DFT results

crystal & symmetry & case & functional & calculated energy band gap [eV] & experiment \\
\hline
Sn2ZrS4Te2 & P-3m1 & - & r²SCAN+rVV10 & 0.00 & - \\
NiPt & Pmma & - & r²SCAN & 0.00 & Pt0.5Ni0.5 (alloy, disordered fcc, Fm-3m): band gap 0 eV (a metal, no gap) \\
VNi2Se6 & C2/m & - & HSE06 & 0.00 & - \\
BaNb2O6 (barium metaniobate) & Pmma & +0.8% (010) biaxial strain & HSE06 & 3.22 & unstrained BaNb2O6 (C2221): band gap 3.84 eV (powder, diffuse reflectance) \\
Ag2ZnGa2S5 & Cm & -1% biaxial strain in the (001) plane & TASK & 1.79 & - \\
VMn3Te8 & R-3m & - & rev-vdW-DF2 & 0.00 & - \\
Co4As4Te3Se & R3 & - & HSE06 & 1.05 & - \\
V2GaB & P6_3/mmc & using the V2GaC cell parameters & HSE06 & 0.00 & - \\